* Cs2US2Cl2 (I4/mmm, No. 139): HSE06 calculated direct gap Eg^dir 2.57 eV
* cubic Laves phase HfV2: revPBE sound velocity, longitudinal 3.85 km/s, shear wave velocity 0.891 km/s, Debye temp. 119 K [measured: Debye temperature = 187 K (Laves phase, calorimetric)]
* Hf2ZrCo3 (Cmmm, No. 65): r2SCAN + SOC local orbital moment on Zr for spin quantisation along the c axis -0.022 μ_B, orbital moment μL of Hf for b-axis magnetisation -0.015 μ_B, orbital moment μL of Zr for b-axis magnetisation -0.012 μ_B
* VCo2Ir (P4/mmm, No. 123): r2SCAN + SOC local orbital moment on V for spin quantisation along the c axis -0.023 μ_B, m_orb(V) for M ∥ a -0.018 μ_B, m_orb(Ir) for M ∥ a 0.035 μ_B
* Ca3HfZr2N6 (C2/m, No. 12), point defect Mn(Hf), defect formation energy minimized over growth conditions: r2SCAN with HSE06 band edges (remark: further charges may be stable) defect formation energy ΔHD,q (q = 0, EF = EV) 1.19 eV
* MgAl2SiN4 (I-42m, No. 121): r²SCAN powder SHG coefficient 0.27 pm/V, maximum SHG coefficient d for parallel pump and harmonic polarizations 0.36 pm/V, Miller's rule coefficient Δ 0.008 pm/V
* sulvanite copper niobium selenide, single point on the r2SCAN geometry: G0W0 from r2SCAN calculated direct gap Eg^dir 2.77 eV [measured: smallest direct gap = 2.45 eV (powder, optical absorption)]
* Sc2Mg2PtAuZn2 (P-4m2, No. 115), gold-197 Mössbauer spectra: r²SCAN Mössbauer quadrupole splitting of gold -0.16 mm/s, main component Vzz of the EFG tensor at Au -1.50 ×10²¹ V/m², EFG asymmetry parameter η at the Au site 0.00
* NH4VO(PO4)·H2O (P21, No. 4): r2SCAN+U+rVV10 upper bound on the polarization switching barrier 54.1 meV per atom
* BaSr5 (C2/m, No. 12): r²SCAN V/N 58.0 Å³ per atom
* CuMn2O4 (Imma): r2SCAN+U saturation magnetic polarisation Js 1.11 T
* CaY5In4 (P4/mmm): r²SCAN main component Vzz of the EFG tensor at Ca 0.55 ×10²¹ V/m², EFG asymmetry parameter η at the Ca site 0.72, absolute value of the nuclear quadrupole coupling constant of calcium 0.545 MHz, max. NQR freq. (Ca) 0.110 MHz
* stannous oxide (Pmn21, No. 31), point defect Cl(O), defect formation energy minimized over growth conditions: r2SCAN+rVV10 with HSE06 band edges (remark: further charges may be stable) defect formation energy ΔHD,q (q = +1, EF = EV) -0.04 eV
* Zr2Pd2Au (Cmcm, No. 63): r²SCAN main component Vzz of the EFG tensor at Au -10.7 ×10²¹ V/m², EFG asymmetry parameter η at the Au site 0.06, absolute value of the nuclear quadrupole coupling constant of gold 142 MHz, max. NQR freq. (Au) 70.9 MHz
* Rb3CoO2 (Pnma, No. 62): r²SCAN Rb 4p electron count per atom (filled states) 5.9, occupied Rb 4p band centre relative to the VBM -12.32 eV, Co 3d electron count per atom (filled states) 7.5, occupied Co 3d band centre relative to the VBM -1.66 eV, O 2p electron count per atom (filled states) 5.2, occupied O 2p band centre relative to the VBM -3.27 eV
* 2D heterostructure WSTe/PbI2: r2SCAN+rVV10 with HSE06 band edges CBM of WSTe relative to PbI2 1.351 eV
* K3Sr2NpSe6 (C2/m, No. 12): r2SCAN+rVV10 average K Bader charge 0.80 e, average Sr Bader charge 1.50 e, average Np Bader charge 1.92 e, average Se Bader charge -1.22 e
* TlMnVS3 (Cmcm, No. 63): r2SCAN + SOC magneto-crystalline anisotropy energy density K_MCA 0.064 MJ/m³, magneto-crystalline anisotropy energy E_MCA 0.025 meV per magnetic atom
* NaLiOsCl6 (P-31c, No. 163): r²SCAN main component Vzz of the EFG tensor at Os 38.2 ×10²¹ V/m², EFG asymmetry parameter η at the Os site 0.07, absolute value of the nuclear quadrupole coupling constant of osmium 795 MHz, max. NQR freq. (Os) 398 MHz
* ordered Cd0.5Zn0.5Te (Cm, No. 8), point defect Mn(Zn), 2a (0.49, 0, 0.49), allowed μi giving the lowest defect ΔHf: r2SCAN+rVV10 with HSE06 band edges defect formation energy ΔHD,q (q = +1, EF = EV) 0.28 eV, defect formation energy ΔHD,q (q = 0, EF = EV) 0.00 eV
* ordered Sn0.5Ge0.5Te (Pnma, No. 62), CB electrons: HSE06 + SOC peak thermoelectric power factor per relaxation time at 300 K for a thermopower magnitude of 100 μV/K or more 7.3 ×10¹⁰ W/(m K² s), peak thermoelectric power factor per relaxation time at 600 K for a thermopower magnitude of 100 μV/K or more 23 ×10¹⁰ W/(m K² s), peak thermoelectric power factor per relaxation time at 900 K for a thermopower magnitude of 100 μV/K or more 54 ×10¹⁰ W/(m K² s)
* calcium cyanamide (R-3m, No. 166), point defect Mn(Ca), defect formation energy minimized over growth conditions: r2SCAN with HSE06 band edges formation energy with the Fermi level at midgap 1.31 eV
* K2CdPb (Cmcm, No. 63): r2SCAN + SOC (remark: The undoped crystal's own electrons and holes change the coefficient by 10 μV/K or more up to 10¹⁸ per cm³ at 300 K, up to 10¹⁹ at 600 K and up to 10²⁰ at 900 K, and the second set's often at heavier doping and lower temperature too. Those values hang on the gap, and on giving electrons and holes the same relaxation time. r2SCAN usually makes a gap too narrow. HSE06 gives these bands a gap of 0.36 eV) S_undoped(300 K) -57 μV K⁻¹
* K2HgBrCl3 (R-3m): r2SCAN+rVV10 main component Vzz of the EFG tensor at Hg 0.95 ×10²¹ V/m², EFG asymmetry parameter η at the Hg site 0.00, absolute value of the nuclear quadrupole coupling constant of mercury 8.87 MHz, max. NQR freq. (Hg) 4.44 MHz
* zirconium trichloride (P63/mcm, No. 193): r2SCAN+D4 spin magnetic moment μS on the zirconium atom 0.10 μ_B
* Ta6FeIn (Pm-3, No. 200): r²SCAN mean spins by Hirshfeld partitioning (Fe) 2.41 μB
* Mo3Mn8Ir (P3m1, No. 156): r²SCAN main component Vzz of the EFG tensor at Ir -3.24 ×10²¹ V/m², EFG asymmetry parameter η at the Ir site 0.97, absolute value of the nuclear quadrupole coupling constant of iridium 63.9 MHz, max. NQR freq. (Ir) 36.6 MHz
* SmAu2Si2 (I4/mmm, No. 139): r²SCAN main component Vzz of the EFG tensor at Au -11.9 ×10²¹ V/m², EFG asymmetry parameter η at the Au site 0.00, absolute value of the nuclear quadrupole coupling constant of gold 158 MHz, max. NQR freq. (Au) 79.0 MHz, main component Vzz of the EFG tensor at Si 0.28 ×10²¹ V/m²
* IrMoTe4 (P1): r2SCAN+rVV10 Te 5p electron count per atom (filled states) 4.1, occupied Te 5p band centre relative to the VBM -3.64 eV
* Ba2GaNbO6 (Fm-3m, No. 225), point defect La(Ba), defect formation energy minimized over growth conditions: r2SCAN with HSE06 band edges (remark: further charges may be stable) defect formation energy ΔHD,q (q = +1, EF = EV) -3.11 eV, defect formation energy ΔHD,q (q = 0, EF = EV) 1.07 eV
* La2IrAl3 (P63/mmc, No. 194): r²SCAN absolute value of the nuclear quadrupole coupling constant of iridium 99.6 MHz, max. NQR freq. (Ir) 49.8 MHz
* C16H13N3O5 (P21, No. 4): r2SCAN+rVV10 average C Bader charge 0.17 e, average H Bader charge 0.07 e, average N Bader charge -0.14 e